With PET-OMAD-S (machine-learned potential), we obtain for the Rh-Cu compound RhCu in Pmmn a formation energy of 0.1 eV atom⁻¹.
Calculations on BN in P-6m2 with rev-vdW-DF2 yield a bulk modulus B_0 of 138 GPa. Experimentally, BN (zinc blende, F-43m) has a bulk modulus of 400 GPa (300 K, adiabatic, derived from elastic constants).
With GGA-PBEsol, we obtain for Si3NbN4 in Pm-3m a Poisson's ratio (Voigt–Reuss–Hill average) of 0.338, a longitudinal wave velocity of the polycrystalline aggregate of 7.877 km/s, an isotropic aggregate V_S of 3.901 km/s and a θ_D from elastic constants of 609.1 K.
Calculations on Ti2AlN MAX phase (-3% biaxial strain in (0001), no Poisson relaxation) with GGA-PBEsol yield a calculated bandgap energy of 0.0 eV. Experiment gives unstrained Ti2AlN (MAX phase, P63/mmc) a band gap of 0 eV (a metal, no gap).
With GGA-PBEsol, we obtain for ordered Sc0.5Al0.5N in R-3m (lattice parameters set to InAlN2 values) a mean nearest-neighbor separation of 2.158 Å and an average of the 6 shortest interatomic distances from the Sc site of 2.241 Å.
Calculations on Mo2ZrCN2 in P3m1 with GGA-PBE (remark: doubtful: it includes the strain energy of another functional's geometry) yield a formation energy of -0.5 eV atom⁻¹.
Calculations on InPS4 in I-4 with RPBE yield a conduction-band effective mass of 0.39 m_0.
With GGA-PBE, we obtain for ZnTe in F-43m a hole effective mass (harmonic mean over directions) of 0.182 m_0. Experiment gives it a hole mass of 0.65 m_e (298 K).
With GW (G₀W₀@PBE), we obtain for rock-salt MgSe in Fm-3m a calculated bandgap energy of 3.0 eV. Experimentally, MgSe (zinc blende, F-43m) has a band gap of 4.05 eV (300 K).
Calculations on gamma-MoC with GGA-PBEsol yield a calculated density of 8.809 g/cm³, a mean nearest-neighbor separation of 2.182 Å, an a-axis lattice constant of 2.893 Å, a unit-cell parameter c of 2.808 Å and an average of the 6 shortest interatomic distances from the C site of 2.182 Å. In the lab, MoC (P-6m2) shows a density of 8.774 g/cm³ (WC type, 298 K, theoretical, from lattice constants) and a = 2.9 Å (γ, hexagonal).
With Stillinger-Weber (force field), we obtain for Hg4Se3S in P-43m an enthalpy of mixing ΔH_mix from the F-43m end members HgS and HgSe of 2.590 meV per atom.
With r²SCAN, we obtain for the tungsten niobium carbide WNbC in R3m a formation energy of -0.3 eV atom⁻¹.
Calculations on Nb (uniaxially strained by -3% along [110]) with GGA-PBEsol yield a DOS within ~0.2 eV of E_F of 1.446 states/eV per atom, an average Fermi velocity of 5.780 10⁵ m/s, a ħω_p (directional average) of 9.443 eV, a product of resistivity and electron mean free path, averaged over directions of 3.817 10⁻¹⁶ Ω m² and a uniaxial stress (tension positive) of -1.700 GPa. Experiment gives unstrained Nb (Im-3m) a plasma energy of 7.21 eV (from infrared Drude fit, optical) and a product of resistivity and mean free path of 3.7 10⁻¹⁶ Ω m² (the empirical constant of Goodman and Kuhn).
Calculations on α-CaF2 with GW (G₀W₀@PBE) yield a calculated bandgap energy of 10.6 eV. As measured, it has a band gap of 11.92 eV.
With GFN1-xTB (tight binding), we obtain for rock-salt PbSe in Fm-3m (at p = 6 GPa) a volume per atom of 25 Å3/atom. As measured, PbSe (Fm-3m) at ambient pressure has a volume of 28.45 Å³/atom (120 K, diffraction).
With r²SCAN, we obtain for Na in Im-3m an intrinsic resistivity at 300 K of 3 μΩ·cm. When it is measured, the resistivity is 4.2 μΩ cm (273 K, printed as conductivity).
Calculations on Cu3Au-type HfIr3 with GGA-PBE yield a DOS within ~0.2 eV of E_F of 0.711 states/eV per atom and an average Fermi velocity of 4.844 10⁵ m/s.
With r²SCAN, we obtain for B1 NaBr an a-axis lattice constant of 5.932 Å, a calculated density of 3.274 g/cm³, a mean nearest-neighbor separation of 2.966 Å, a minimum first-shell distance around Br of 2.966 Å and a largest Br–ligand distance in the first coordination shell of 2.966 Å. As measured, it has a = 5.94 Å (NaCl structure, x-ray diffraction) and a density of 3.202 g/cm³ (cubic, single crystal, 300 K).
Calculations on RuCu2Al in Fm-3m with r²SCAN+SOC yield a DOS within ~0.2 eV of E_F of 0.585 states/eV per atom and an average Fermi velocity of 3.841 10⁵ m/s.
Calculations on the La-Pb compound LaPb3 in Pm-3m with r²SCAN+D3(BJ) (remark: doubtful) yield an average Fermi velocity of 5.516 10⁵ m/s.
Calculations on ZnSiN2 in P3m1 with GGA-PBEsol yield a bulk modulus B_0 of 184 GPa.
Calculations on ordered Ge0.25Si0.75 in P3m1 (under biaxial strain of -1.6% in the (0001) plane) with GW (G₀W₀@PBE) yield a calculated bandgap energy of 0.9 eV.
Calculations on cuprite (Cu2O) with PBE0 yield a calculated bandgap energy of 2.7 eV. In experiments on it, the band gap is 2.2 eV (direct).
With GGA-PBEsol, we obtain for InOF in R-3m a calculated bandgap energy of 1.4 eV.
Calculations on C in R-3m with LDA yield a volume per atom of 9 Å3/atom. In experiments on C (Fd-3m), the volume is 5.67 Å³/atom (313 K, diffraction).
With PET-OMat-S (machine-learned potential), we obtain for the Ba-Cd compound BaCd in Pm-3m a volume per atom of 39 Å3/atom.
With r²SCAN, we obtain for hcp La in P63/mmc (-1.5% biaxial strain in the (10-10) plane) (remark: doubtful) an average Fermi velocity of 3.172 10⁵ m/s.
Calculations on rock-salt CsH in Fm-3m with GGA-PBEsol yield a Poisson's ratio (Voigt–Reuss–Hill average) of 0.205, a longitudinal wave velocity of the polycrystalline aggregate of 2.366 km/s, an isotropic aggregate V_S of 1.441 km/s and a θ_D from elastic constants of 151.4 K.
Calculations on ordered In0.5Al0.5Sb in P-4m2 with PET-OMAD-S (machine-learned potential) yield a formation energy of -0.1 eV atom⁻¹.
Calculations on the Mo-Ru-Ni-Al compound MoRuNiAl in P4mm with GGA-PBEsol yield a θ_D from elastic constants of 493.1 K.
Calculations on RbKF2 in P4/mmm with GGA-PBE yield a bulk modulus B_0 of 27 GPa.
Calculations on HfTiC in Cmmm with GGA-PBEsol yield a formation energy of -0.7 eV atom⁻¹.